Simulation summary

Task: estimate the DFT-PBEsol result for WO<sub>3</sub> (tungstia) (space group #129).
Answer: formation energy -2.18 eV/atom
Experimentally, WO3 (P21/c) has a formation enthalpy of -2.184 eV/atom.